Relaxed structures from a DFT study of interstitial Ag in BeO (P63mc)

They can include metastable forms and reference structures, such as a clean host or a free molecule. Learned potentials proposed many of the starting structures, and made any amorphous part.

A periodic cell (AgBe112O112, charge +2, net moment 1 μB), relaxed in r2SCAN:
225
Lattice="-1.3454 11.6517 -4.3705 -9.4179 6.991 4.3705 9.4179 -2.3303 8.741" pbc="T T T"
O -1.338 8.579 -2.729
O -0.023 10.863 -2.729
O -4.038 13.245 -2.687
O -2.797 10.944 -2.214
Be -1.278 10.065 -1.987
Be -2.714 12.523 -2.026
O 0.004 3.12 -0.533
O -1.335 5.459 -0.536
O -2.686 7.786 -0.53
O 0.005 7.775 -0.536
O 1.347 10.106 -0.541
O -5.366 12.426 -0.514
O -6.69 14.746 -0.538
O -4.087 10.073 -0.42
O -1.312 10.086 -0.427
O -2.689 12.496 -0.418
Be 0.031 1.599 -0.001
Be -1.328 3.934 0.008
Be -2.682 6.232 0.004
Be 0.011 6.225 0.003
Be 1.345 8.551 -0.002
Be -2.706 10.888 0.05
Be 0.023 10.889 0.046
Be -6.713 13.2 0.01
Be -8.018 15.511 -0.013
Be -4.041 8.528 0.051
Be -1.337 8.525 0.051
Be -5.404 10.878 0.06
Be -4.045 13.236 0.058
O -0.029 1.543 1.648
O -5.356 6.222 1.641
O 1.346 8.553 1.65
O 4.03 8.563 1.621
O 2.674 10.897 1.632
O -8.064 15.538 1.641
O -4.03 3.902 1.654
O -1.34 3.896 1.656
O 1.344 3.883 1.653
O -2.676 6.221 1.652
O 0.009 6.22 1.653
O 2.697 6.219 1.654
O -4.027 8.535 1.683
O -1.341 8.537 1.678
O -6.711 8.55 1.655
O -8.068 10.885 1.658
O -5.39 10.884 1.687
O -2.69 10.876 1.679
O 0.012 10.883 1.674
O -9.411 13.209 1.653
O -6.726 13.211 1.656
O -4.046 13.22 1.687
O -1.327 13.217 1.681
O -5.377 15.545 1.661
Be 3.977 10.143 2.023
Be 1.339 0.781 2.194
Be 0.003 3.124 2.196
Be 2.687 3.103 2.185
Be -2.691 3.161 2.226
Be 1.344 5.437 2.186
Be 4.025 5.413 2.175
Be -4.017 5.456 2.19
Be -1.335 5.453 2.193
Be -5.369 7.769 2.196
Be -2.685 7.766 2.21
Be -0.001 7.767 2.196
Be 2.663 7.761 2.176
Be -6.725 10.101 2.2
Be -4.036 10.098 2.205
Be -1.343 10.099 2.2
Be 1.337 10.1 2.188
Be -8.064 12.435 2.193
Be -5.389 12.433 2.204
Be -2.686 12.431 2.189
Be 0.016 12.437 2.194
Be -9.392 14.753 2.188
Be -6.72 14.759 2.181
Be -4.032 14.768 2.189
Be -8.051 17.081 2.182
Be 5.453 9.289 3.45
O 5.203 7.78 3.73
O 1.341 0.777 3.842
O 4.037 0.788 3.83
O 0.008 3.114 3.841
O 2.693 3.108 3.834
O 5.39 3.119 3.834
O -6.604 5.424 3.821
O -3.997 5.445 3.841
O -1.332 5.441 3.841
O 1.344 5.431 3.835
O 4.038 5.436 3.832
O -8.086 7.743 3.819
O -5.377 7.77 3.845
O -0.009 7.768 3.842
O 2.631 7.753 3.837
O -6.733 10.092 3.846
O -4.035 10.098 3.85
O -1.335 10.099 3.844
O 1.374 10.095 3.836
O 4.127 10.057 3.815
O -8.068 12.434 3.842
O -5.388 12.427 3.845
O -2.687 12.422 3.825
O 0.025 12.424 3.83
O -6.728 14.764 3.832
O -2.682 3.126 3.856
O -2.688 7.769 3.852
O -4.031 14.763 3.852
Be 4.024 -0.756 4.334
Be -7.903 6.184 4.306
Be -4.033 13.177 4.331
Be -1.334 13.182 4.329
Be -5.392 15.541 4.322
Be 0.018 1.579 4.419
Be 2.693 1.562 4.366
Be 5.383 1.566 4.36
Be -4.019 3.897 4.38
Be -1.333 3.895 4.383
Be 1.349 3.884 4.371
Be 4.038 3.877 4.365
Be -5.318 6.222 4.373
Be -2.669 6.22 4.378
Be 0.001 6.215 4.373
Be 2.669 6.186 4.372
Be 5.367 6.174 4.367
Be -6.716 8.547 4.372
Be -4.032 8.549 4.377
Be -1.35 8.546 4.376
Be 1.303 8.541 4.38
Be -8.061 10.887 4.376
Be -5.382 10.868 4.374
Be -2.686 10.868 4.367
Be 0.005 10.872 4.366
Be 2.658 10.905 4.384
Be -6.726 13.207 4.37
Be 3.862 8.45 4.477
Ag 7.15 8.308 4.706
O 6.717 -0.766 5.989
O 2.701 1.563 6.015
O 5.386 1.569 6.016
O -1.338 3.889 6.034
O 1.353 3.888 6.021
O 4.047 3.899 6.012
O 6.735 3.908 6.014
O -5.377 6.219 6.024
O -2.683 6.218 6.031
O 0.004 6.217 6.022
O 2.696 6.219 6.017
O 5.387 6.256 6.015
O -6.742 8.536 6.018
O -4.039 8.546 6.026
O -1.344 8.544 6.024
O 1.343 8.541 6.024
O -5.386 10.866 6.024
O -2.683 10.866 6.021
O 0.02 10.858 6.01
O 2.711 10.872 6.009
O -4.033 13.166 5.989
O -1.331 13.158 5.951
O 1.364 13.203 6.01
O 4.01 8.54 6.053
O -2.697 15.548 6.063
Be -4.072 14.667 6.386
Be -1.239 14.705 6.413
Be 4.037 0.805 6.545
Be 6.725 0.819 6.545
Be 2.702 3.114 6.543
Be 5.388 3.129 6.55
Be -4.03 5.446 6.546
Be -1.337 5.444 6.547
Be 1.35 5.439 6.544
Be -2.69 7.776 6.549
Be -2.668 12.408 6.52
Be 0.033 12.399 6.526
Be 0.011 3.116 6.56
Be 8.08 3.124 6.555
Be 4.032 5.439 6.559
Be 6.729 5.451 6.564
Be -5.382 7.775 6.551
Be -0.007 7.771 6.553
Be 2.653 7.754 6.594
Be -4.032 10.096 6.552
Be -1.336 10.091 6.551
Be 1.353 10.087 6.56
Be 4.032 10.109 6.596
Be 2.709 12.436 6.558
Be 5.296 7.752 6.714
O -0.921 14.521 7.942
O 7.978 -1.39 8.1
O 4.059 0.772 8.201
O 6.716 0.853 8.209
O 0.006 3.115 8.215
O 2.713 3.104 8.187
O 5.388 3.132 8.199
O -4.038 5.448 8.201
O -1.337 5.443 8.215
O 1.361 5.447 8.184
O 4.042 5.441 8.204
O -2.689 7.778 8.203
O 0.001 7.777 8.201
O 2.686 7.764 8.224
O -1.337 10.099 8.207
O 1.374 10.075 8.206
O 0.08 12.339 8.19
O -2.668 12.46 8.188
Be 2.7 1.56 8.731
Be 5.37 1.609 8.747
Be -1.337 3.889 8.704
Be 1.379 3.897 8.697
Be 4.046 3.897 8.734
Be -2.692 6.234 8.688
Be 0.032 6.233 8.697
Be 2.703 6.215 8.746
Be 1.351 8.54 8.749
Be -1.342 8.55 8.734
Be 0.036 10.827 8.742
Be -2.681 10.872 8.735
Be -1.227 13.083 8.677
Be 6.729 -0.564 8.847
O 1.4 3.906 10.319
O 0.042 6.242 10.356
O -1.343 8.552 10.393
Be -1.277 5.528 10.756
Be 2.74 3.107 10.897
Be 1.379 5.437 10.893
Be 0.016 7.8 10.921

A periodic cell (AgBe112O112, charge -3), relaxed in r2SCAN:
225
Lattice="-1.3454 11.6517 -4.3705 -9.4179 6.991 4.3705 9.4179 -2.3303 8.741" pbc="T T T"
O -1.312 8.549 -2.713
O -2.59 10.881 -2.718
O 0.025 10.878 -2.714
O -3.989 13.283 -2.707
Be -1.303 10.101 -2.184
Be -2.674 12.44 -2.186
O -0.02 3.098 -0.512
O -1.337 5.439 -0.533
O -2.684 7.763 -0.543
O 0 7.781 -0.547
O -4.023 10.1 -0.53
O -1.337 10.108 -0.54
O 1.34 10.104 -0.536
O -5.367 12.434 -0.527
O -2.691 12.429 -0.534
O -6.717 14.749 -0.531
Be -0.002 1.553 0.016
Be -1.341 3.891 0.019
Be -2.681 6.213 0.014
Be -0.004 6.225 -0.009
Be -4.046 8.537 -0.006
Be -1.358 8.556 -0.02
Be 1.346 8.552 -0.005
Be -2.688 10.878 0
Be 0.001 10.885 0.004
Be -6.724 13.187 -0.003
Be -4.029 13.22 0
Be -8.055 15.533 0.002
Be -5.356 10.9 0.107
O 1.341 3.863 1.594
O -0.024 6.239 1.599
O 2.698 6.22 1.617
O 1.338 8.55 1.619
O -1.387 8.573 1.604
O 4.055 8.558 1.616
O -2.678 10.886 1.646
O -0.006 10.873 1.647
O 2.686 10.864 1.646
O -4.023 13.238 1.648
O -5.392 15.541 1.648
O 0.005 1.563 1.662
O -4.034 3.873 1.672
O -1.336 3.916 1.662
O -5.371 6.189 1.666
O -2.696 6.225 1.659
O -6.724 8.459 1.729
O -4.047 8.552 1.655
O -5.282 10.936 1.748
O -9.415 13.224 1.658
O -6.723 13.203 1.653
O -1.353 13.205 1.653
O -8.061 15.536 1.651
O -8.17 10.929 1.757
Be -6.728 10.094 2.033
Be 1.336 5.423 2.108
Be 4.089 5.427 2.132
Be -0.042 7.793 2.12
Be 1.346 0.789 2.19
Be -2.666 3.14 2.204
Be 0.01 3.125 2.189
Be 2.692 3.13 2.184
Be -4.035 5.434 2.194
Be -1.335 5.467 2.212
Be -5.387 7.75 2.201
Be -2.71 7.778 2.184
Be 2.712 7.762 2.166
Be -4.011 10.104 2.217
Be -1.35 10.11 2.183
Be 1.341 10.087 2.198
Be 4.038 10.098 2.176
Be -8.083 12.447 2.218
Be -2.686 12.438 2.177
Be -0.006 12.425 2.189
Be -5.359 12.455 2.214
Be -9.408 14.765 2.184
Be -6.722 14.756 2.182
Be -4.027 14.788 2.174
Be -8.071 17.091 2.19
O 4.357 5.336 3.609
O 1.222 5.343 3.65
O -0.156 7.849 3.693
O 2.748 7.834 3.747
O 1.343 0.782 3.841
O 4.019 0.776 3.843
O -0.023 3.094 3.838
O 2.671 3.119 3.835
O -6.717 5.433 3.848
O -4.049 5.435 3.84
O -1.38 5.457 3.839
O -2.743 7.779 3.833
O 5.445 7.767 3.784
O -6.732 10.096 3.797
O -4.03 10.095 3.849
O -1.376 10.134 3.833
O 1.33 10.114 3.82
O 4.05 10.136 3.8
O -2.694 12.438 3.815
O -0.006 12.432 3.838
O -8.07 12.451 3.846
O -5.376 12.455 3.838
O -6.727 14.77 3.822
O -4.036 14.782 3.812
O -2.688 3.122 3.851
O -8.085 7.762 3.859
O -5.391 7.759 3.853
Be 5.425 6.192 4.299
Be 4.095 8.554 4.319
Be -8.062 10.862 4.335
Be -5.399 10.867 4.343
Be -4.024 13.231 4.346
Be 4.027 -0.768 4.377
Be -0.002 1.565 4.376
Be 2.698 1.585 4.376
Be 5.375 1.57 4.381
Be -4.033 3.889 4.371
Be -1.334 3.929 4.374
Be 1.333 3.906 4.365
Be -8.062 6.218 4.377
Be -5.383 6.218 4.38
Be -2.697 6.226 4.379
Be 0.104 6.347 4.351
Be 1.256 8.407 4.355
Be 6.75 8.54 4.369
Be -6.737 8.563 4.353
Be -4.069 8.552 4.39
Be -1.418 8.584 4.356
Be 2.677 10.839 4.362
Be -2.714 10.901 4.383
Be -0.006 10.87 4.376
Be -6.719 13.216 4.375
Be -1.352 13.206 4.373
Be 1.348 13.187 4.382
Be -5.379 15.545 4.359
Be 3.784 4.185 4.518
Be 2.224 6.399 4.499
O 2.966 5.32 5.384
Be 1.084 7.108 5.892
O 4.393 8.752 5.878
O -3.995 13.256 5.943
O 6.74 -0.79 6.028
O 2.689 1.515 6.031
O 5.408 1.482 6.044
O -1.351 3.923 6.027
O 6.758 3.869 6.034
O -5.409 6.216 6.029
O -2.789 6.229 6.029
O 5.452 6.198 5.988
O -6.751 8.551 6.021
O -4.118 8.552 6.026
O -1.581 8.664 6.03
O 0.884 8.703 5.958
O 2.678 10.842 6.024
O -5.404 10.856 5.963
O -2.74 10.939 6.019
O -0.057 10.952 6.031
O -1.343 13.227 6.02
O 1.357 13.194 6.034
O -2.67 15.549 6.018
O 4.16 3.678 6.14
O 1.314 3.821 6.058
O -0.326 6.46 6.081
Be 4.126 5.326 6.488
Be 1.788 5.375 6.503
Be 6.753 5.423 6.542
Be 5.473 7.784 6.522
Be 4.09 10.129 6.544
Be -4.02 14.763 6.529
Be 6.728 0.745 6.58
Be 4.043 0.756 6.565
Be 2.727 3.049 6.583
Be 5.456 3.018 6.59
Be -0.007 3.127 6.576
Be 8.082 3.112 6.566
Be -4.074 5.445 6.561
Be -1.414 5.485 6.579
Ag 2.963 7.494 6.636
Be -5.423 7.782 6.563
Be -2.812 7.789 6.572
Be -4.077 10.126 6.61
Be 1.27 10.103 6.556
Be -1.423 10.181 6.565
Be 2.692 12.403 6.558
Be -2.703 12.462 6.561
Be -0.011 12.457 6.562
Be -1.341 14.759 6.565
Be -0.362 7.962 6.708
O 8.077 -1.555 8.219
O 4.04 0.766 8.222
O 6.739 0.773 8.227
O -0.017 3.091 8.222
O 2.693 3.074 8.241
O -4.054 5.442 8.209
O -1.367 5.432 8.228
O 4.072 5.382 8.23
O -2.705 7.742 8.224
O -3.951 10.026 8.199
O -1.331 10.107 8.222
O 1.34 10.101 8.218
O -2.591 12.433 8.203
O 0.031 12.44 8.216
O -1.319 14.762 8.213
O 5.428 3.065 8.255
O 1.332 5.358 8.312
O -0.062 7.806 8.291
Be -1.341 3.892 8.743
Be 4.056 3.854 8.744
Be 0.016 6.197 8.728
Be 2.665 6.207 8.735
Be -2.714 10.867 8.732
Be 0.001 10.882 8.745
Be -1.312 13.208 8.746
Be 6.733 -0.773 8.754
Be 5.391 1.531 8.766
Be 1.339 3.857 8.774
Be -2.695 6.21 8.753
O 2.682 7.828 8.819
Be -1.395 8.563 8.804
Be 1.306 8.566 8.841
O 1.35 3.848 10.431
O -0.001 6.216 10.416
O -1.376 8.547 10.431
Be 2.701 3.096 10.937
Be -1.334 5.435 10.932
Be 1.347 5.418 10.939
Be -0.028 7.765 10.961

A periodic cell (AgBe112O112, charge -2, net moment 1 μB), relaxed in r2SCAN:
225
Lattice="-1.3454 11.6517 -4.3705 -9.4179 6.991 4.3705 9.4179 -2.3303 8.741" pbc="T T T"
O -1.329 8.543 -2.712
O 0.012 10.863 -2.71
O -4.049 13.294 -2.617
O -2.686 10.876 -2.176
Be -1.314 10.09 -2.075
Be -2.694 12.452 -2.094
O 0.047 3.215 -0.518
O -1.334 5.503 -0.53
O -2.691 7.794 -0.524
O 0.015 7.776 -0.529
O 1.372 10.099 -0.529
O -5.379 12.427 -0.513
O -6.704 14.757 -0.525
O -4.102 10.067 -0.438
O -1.271 10.062 -0.433
O -2.694 12.507 -0.439
Be -2.689 10.878 -0.055
Be -0.027 1.631 0.003
Be -1.325 3.969 -0.006
Be 0.022 6.24 0.003
Be -2.693 6.252 0.001
Be -4.055 8.541 0.031
Be -1.329 8.536 0.034
Be 1.361 8.551 0.007
Be -5.404 10.87 0.037
Be 0.033 10.866 0.038
Be -6.722 13.199 0.004
Be -4.044 13.229 0.034
Be -8.051 15.531 -0.009
O 3.939 8.53 1.522
O -2.686 10.872 1.645
O -6.731 13.206 1.645
O -8.068 15.541 1.644
O -5.383 15.546 1.644
O -0.01 1.567 1.673
O -4.052 3.925 1.675
O -1.343 3.912 1.661
O 1.349 3.891 1.661
O -5.371 6.231 1.65
O -2.685 6.23 1.656
O 0.008 6.224 1.655
O 2.689 6.209 1.657
O -4.04 8.541 1.674
O -1.348 8.536 1.674
O 1.327 8.548 1.653
O -6.729 8.555 1.66
O -8.074 10.881 1.658
O -5.396 10.883 1.675
O 0.024 10.877 1.675
O 2.707 10.888 1.662
O -9.405 13.206 1.661
O -4.047 13.211 1.661
O -1.324 13.205 1.654
Be 4.245 10.014 2.119
Be 1.332 0.765 2.181
Be 0.005 3.117 2.191
Be 2.688 3.094 2.182
Be 1.359 5.442 2.188
Be 4.069 5.44 2.182
Be -4.036 5.47 2.196
Be -1.335 5.46 2.187
Be -5.393 7.778 2.193
Be -2.694 7.779 2.198
Be 0.003 7.778 2.195
Be 2.696 7.767 2.179
Be -6.738 10.101 2.199
Be -4.032 10.11 2.18
Be -1.34 10.106 2.178
Be 1.39 10.103 2.195
Be -8.068 12.428 2.197
Be -5.387 12.435 2.201
Be -2.687 12.423 2.171
Be 0.017 12.424 2.191
Be -9.408 14.763 2.188
Be -6.731 14.758 2.175
Be -4.035 14.758 2.184
Be -8.058 17.093 2.19
Be -2.698 3.179 2.255
Be 5.471 9.625 3.64
O 4.899 7.433 3.683
O 1.34 0.761 3.842
O 4.04 0.771 3.833
O 0.001 3.12 3.84
O 2.669 3.058 3.834
O 5.382 3.094 3.833
O 3.959 5.297 3.843
O -6.61 5.444 3.838
O 1.324 5.428 3.835
O -4.005 5.46 3.841
O -1.338 5.451 3.834
O -8.096 7.77 3.83
O -5.385 7.783 3.838
O -2.698 7.779 3.841
O -0.027 7.777 3.841
O -6.725 10.1 3.842
O -4.034 10.106 3.831
O -1.341 10.103 3.831
O -5.392 12.425 3.827
O -2.678 12.418 3.801
O 0.016 12.422 3.829
O -8.053 12.457 3.845
O -6.739 14.754 3.799
O -4.032 14.75 3.797
O -2.692 3.148 3.871
O 2.567 7.774 3.853
O 1.356 10.112 3.853
O 4.046 10.213 3.961
Be 5.31 6.116 4.334
Be -8.004 6.18 4.345
Be -1.342 13.186 4.343
Be -5.384 15.523 4.321
Be 4.065 -0.784 4.395
Be 2.686 1.527 4.371
Be 0.01 1.566 4.394
Be 5.381 1.556 4.362
Be 4.009 3.824 4.369
Be -4.035 3.906 4.384
Be -1.335 3.899 4.381
Be 1.35 3.877 4.361
Be -5.343 6.232 4.376
Be -2.675 6.229 4.37
Be 0.002 6.225 4.367
Be 2.676 6.191 4.351
Be -6.747 8.545 4.369
Be -4.046 8.562 4.366
Be -1.354 8.557 4.365
Be 1.303 8.557 4.385
Be -8.047 10.912 4.379
Be -5.38 10.88 4.378
Be -2.688 10.883 4.369
Be 0.005 10.876 4.368
Be 2.681 10.915 4.397
Be -6.708 13.22 4.379
Be -4.028 13.196 4.395
Ag 6.843 8.335 4.456
Be 3.948 8.4 4.452
O -2.555 15.46 5.865
O 2.695 1.55 6.02
O 5.369 1.6 6.015
O -1.335 3.886 6.012
O 1.358 3.888 6.004
O 4.025 3.882 6.025
O 6.728 3.898 6.022
O -5.369 6.222 6.019
O -2.682 6.222 6.006
O 0.003 6.219 6.01
O 2.683 6.215 6.018
O 5.37 6.205 6.035
O -6.739 8.53 6.021
O -4.045 8.543 6.007
O -1.343 8.543 6.008
O 1.33 8.545 6.04
O -5.396 10.837 6.015
O -2.678 10.833 6.013
O 0.012 10.854 6.017
O -4.026 13.069 5.957
O -1.322 13.131 5.961
O 1.35 13.21 6.027
O 3.999 8.535 6.082
O 2.677 10.891 6.053
Be 6.722 0.84 6.533
Be 0.02 3.102 6.537
Be -4.031 5.446 6.546
Be -1.338 5.44 6.544
Be 1.344 5.438 6.548
Be 6.727 5.459 6.549
Be -2.693 7.786 6.53
Be -4.039 10.099 6.548
Be -2.709 12.428 6.521
Be -1.266 14.698 6.473
Be 4.053 0.77 6.555
Be 2.696 3.1 6.551
Be 5.372 3.137 6.553
Be 8.08 3.134 6.557
Be 4.027 5.441 6.554
Be -5.383 7.767 6.554
Be -0.01 7.767 6.56
Be 2.665 7.759 6.586
Be 5.359 7.761 6.644
Be -1.342 10.093 6.551
Be 1.344 10.092 6.571
Be 4.028 10.107 6.576
Be 0.007 12.405 6.553
Be 2.686 12.442 6.574
Be -4.026 15.173 6.688
O -0.902 14.489 8.014
O 0.039 3.086 8.147
O -2.692 7.807 8.15
O 7.963 -0.958 8.15
O 4.027 0.817 8.222
O 6.659 1.005 8.224
O 2.696 3.113 8.194
O 5.356 3.185 8.209
O -4.029 5.446 8.163
O -1.341 5.442 8.164
O 1.342 5.444 8.187
O 4.013 5.449 8.212
O -0.01 7.767 8.205
O 2.667 7.761 8.228
O -1.334 10.084 8.207
O 1.361 10.065 8.219
O 0.074 12.319 8.207
O -2.676 12.4 8.195
Be 2.68 1.568 8.743
Be -1.317 3.851 8.682
Be 1.352 3.891 8.716
Be 4.016 3.919 8.743
Be -2.689 6.256 8.661
Be -1.35 8.544 8.738
Be 0.025 10.831 8.75
Be -2.685 10.868 8.729
Be -1.264 13.124 8.705
Be 5.327 1.665 8.755
Be -0.013 6.207 8.754
Be 2.674 6.216 8.754
Be 1.336 8.528 8.759
Be 6.718 -0.39 8.932
O -2.708 6.382 10.229
O 1.408 3.9 10.335
O 0.007 6.227 10.374
O -1.339 8.584 10.395
Be 2.706 3.118 10.931
Be -1.519 5.374 10.862
Be 1.312 5.435 10.911
Be -0.012 7.761 10.94

A periodic cell (AgBe112O112, charge -4, net moment 1 μB), relaxed in r2SCAN with forces of up to 0.21 eV/Å left:
225
Lattice="-1.3454 11.6517 -4.3705 -9.4179 6.991 4.3705 9.4179 -2.3303 8.741" pbc="T T T"
O -1.318 8.552 -2.715
O -2.604 10.882 -2.72
O 0.015 10.879 -2.712
O -3.992 13.28 -2.712
Be -1.315 10.102 -2.186
Be -2.677 12.439 -2.188
O 0.003 7.787 -0.553
O -0.024 3.099 -0.518
O -1.34 5.438 -0.537
O -2.665 7.766 -0.542
O -4.017 10.099 -0.528
O -1.337 10.114 -0.542
O 1.336 10.106 -0.538
O -5.368 12.426 -0.534
O -2.692 12.432 -0.538
O -6.717 14.746 -0.532
Be -0.003 1.552 0.011
Be -1.343 3.89 0.013
Be -2.689 6.216 0.008
Be -0.009 6.23 -0.021
Be -4.024 8.533 0.031
Be -1.355 8.56 -0.025
Be 1.345 8.556 -0.008
Be -2.692 10.88 -0.003
Be -0.002 10.891 0.006
Be -6.723 13.181 -0.007
Be -4.031 13.216 -0.005
Be -8.055 15.531 0.002
Be -5.366 10.877 0.093
O 1.334 3.862 1.583
O -0.037 6.249 1.582
O 2.695 6.218 1.612
O -1.383 8.579 1.599
O 1.339 8.554 1.613
O 4.056 8.561 1.606
O -2.676 10.893 1.644
O -0.007 10.879 1.647
O 2.684 10.866 1.643
O -6.724 13.201 1.649
O -4.025 13.239 1.643
O -5.398 15.542 1.645
O 0.001 1.565 1.659
O -4.032 3.868 1.671
O -1.34 3.916 1.655
O -5.372 6.168 1.702
O -2.702 6.23 1.655
O -4.022 8.569 1.694
O -8.169 10.925 1.744
O -5.29 10.929 1.735
O -9.418 13.224 1.655
O -1.354 13.208 1.65
O -8.064 15.536 1.651
O -6.724 8.472 1.779
Be -6.732 10.067 2.016
Be 1.315 5.423 2.09
Be 4.101 5.425 2.104
Be -0.042 7.803 2.117
Be 1.342 0.792 2.188
Be -2.667 3.137 2.201
Be 0.009 3.128 2.194
Be 2.686 3.125 2.168
Be -4.037 5.43 2.201
Be -1.347 5.468 2.202
Be -5.394 7.757 2.185
Be -2.706 7.784 2.194
Be 2.71 7.765 2.158
Be -4.01 10.11 2.219
Be -1.351 10.114 2.18
Be 1.338 10.089 2.21
Be 4.034 10.102 2.17
Be -8.085 12.441 2.208
Be -5.361 12.448 2.204
Be -2.683 12.442 2.171
Be -0.001 12.437 2.187
Be -9.415 14.767 2.181
Be -6.725 14.753 2.179
Be -4.027 14.792 2.165
Be -8.081 17.094 2.189
O 4.453 5.294 3.548
O 1.147 5.35 3.618
O 2.749 7.833 3.729
O -0.17 7.866 3.685
O 1.343 0.784 3.839
O 4.018 0.775 3.84
O -2.69 3.117 3.847
O -0.023 3.095 3.837
O 2.671 3.108 3.802
O -4.055 5.43 3.845
O -1.415 5.45 3.82
O -2.744 7.78 3.842
O 5.445 7.765 3.773
O -6.736 10.101 3.801
O -1.382 10.143 3.829
O 1.328 10.132 3.82
O 4.047 10.136 3.792
O -2.694 12.443 3.807
O -0.007 12.437 3.838
O -8.074 12.451 3.838
O -5.378 12.459 3.829
O -6.727 14.77 3.819
O -4.035 14.79 3.8
O -6.725 5.43 3.857
O -8.094 7.758 3.864
O -5.385 7.754 3.862
O -4.031 10.104 3.85
Be 5.438 6.185 4.297
Be 0.043 6.362 4.34
Be -6.738 8.559 4.334
Be 4.09 8.551 4.303
Be -8.065 10.86 4.328
Be -5.405 10.866 4.333
Be -4.021 13.239 4.328
Be 4.022 -0.764 4.376
Be 0 1.573 4.375
Be 2.697 1.594 4.375
Be 5.375 1.568 4.379
Be -4.033 3.886 4.369
Be -1.33 3.929 4.367
Be 1.367 3.942 4.386
Be -8.069 6.22 4.376
Be -5.388 6.218 4.378
Be -2.711 6.225 4.384
Be 2.166 6.379 4.444
Be 1.255 8.303 4.407
Be 6.742 8.539 4.368
Be -4.073 8.554 4.389
Be -1.423 8.594 4.356
Be 2.669 10.837 4.357
Be -2.716 10.908 4.381
Be -0.001 10.87 4.37
Be -6.723 13.215 4.369
Be -1.35 13.21 4.369
Be 1.349 13.191 4.382
Be -5.379 15.547 4.352
Be 3.808 4.181 4.463
O 2.952 5.297 5.183
Be 1.055 6.983 5.904
O 4.379 8.759 5.861
O -5.409 10.851 5.945
O -3.989 13.27 5.917
O 6.734 -0.788 6.022
O 2.693 1.52 6.029
O 5.402 1.489 6.041
O -1.351 3.929 6.02
O 6.753 3.871 6.033
O -5.421 6.215 6.029
O -2.816 6.231 6.031
O 5.439 6.197 5.973
O -0.418 6.51 6
O -6.756 8.546 6.01
O -4.12 8.556 6.026
O -1.583 8.692 6.028
O 0.92 8.668 5.997
O 2.677 10.843 6.023
O -0.053 10.944 6.028
O -2.744 10.951 6.017
O -1.341 13.226 6.018
O 1.355 13.187 6.037
O -2.67 15.554 6.011
O 4.147 3.697 6.12
O 1.333 3.793 6.057
Be 3.995 5.344 6.437
Be 1.925 5.351 6.533
Be 6.727 5.426 6.543
Be 5.449 7.766 6.52
Be 4.084 10.129 6.538
Be -4.019 14.766 6.519
Be 4.035 0.764 6.563
Be 6.721 0.751 6.573
Be 5.435 3.038 6.587
Be 0.008 3.138 6.572
Be 2.726 3.089 6.597
Be 8.074 3.114 6.562
Be -4.088 5.447 6.56
Be -1.424 5.493 6.566
Ag 2.975 7.435 6.594
Be -5.428 7.785 6.559
Be -2.811 7.796 6.567
Be -4.08 10.133 6.607
Be 1.273 10.09 6.556
Be -1.426 10.192 6.565
Be 2.692 12.401 6.557
Be -2.708 12.469 6.561
Be -0.009 12.452 6.56
Be -1.339 14.76 6.564
Be -0.358 7.972 6.685
O 8.072 -1.555 8.218
O 4.042 0.767 8.222
O 6.739 0.768 8.22
O -0.017 3.091 8.222
O -4.061 5.443 8.208
O -1.371 5.438 8.216
O -2.705 7.741 8.22
O -3.94 10.016 8.194
O -1.329 10.11 8.221
O 1.341 10.1 8.219
O -2.567 12.434 8.202
O 0.035 12.439 8.216
O -1.325 14.763 8.214
O 2.701 3.072 8.261
O 5.431 3.053 8.252
O -0.068 7.8 8.278
O 1.295 5.356 8.364
O 4.158 5.353 8.383
Be 2.706 6.163 8.502
Be 6.729 -0.776 8.748
Be -1.334 3.899 8.732
Be -2.696 6.211 8.745
Be 0.016 6.198 8.736
Be -2.712 10.869 8.733
Be 0.004 10.88 8.743
Be -1.306 13.21 8.748
Be 5.392 1.529 8.761
Be 1.346 3.864 8.781
Be 4.069 3.854 8.778
O 2.676 7.809 8.781
Be 1.309 8.55 8.829
Be -1.393 8.562 8.795
O 1.35 3.842 10.443
O -0.016 6.221 10.427
O -1.38 8.549 10.425
Be 2.699 3.093 10.946
Be -1.338 5.438 10.931
Be 1.359 5.429 10.922
Be -0.029 7.765 10.955
